{"compound": "Cs2MnTe2", "space_group": "Ibam", "method": "r2SCAN+rVV10", "volume [Å^3/atom]": 42.8, "measured": "volume = 43.20 Å³/atom (diffraction)"}
{"compound": "WSi", "space_group": "P213", "method": "GGA-PBEsol", "volume [Å^3/atom]": 14.2}
{"compound": "Mg3Pd2AuH3", "space_group": "Pmmm", "method": "GGA-PBE", "volume [Å^3/atom]": 12.6}
{"compound": "Li2ScCu2As2", "space_group": "R-3m", "method": "GGA-PBEsol", "volume [Å^3/atom]": 14.4}
{"compound": "Rb2Th2O5", "space_group": "C2/m", "method": "GGA-PBE", "volume [Å^3/atom]": 21.6}
{"compound": "NaInSeS", "space_group": "R3m", "method": "HSE", "volume [Å^3/atom]": 22.5}
{"compound": "LiPo", "space_group": "Fm-3m", "method": "r2SCAN+rVV10", "volume [Å^3/atom]": 24.9}
{"compound": "SiICl", "space_group": "C2/m", "method": "r²SCAN", "volume [Å^3/atom]": 35.2}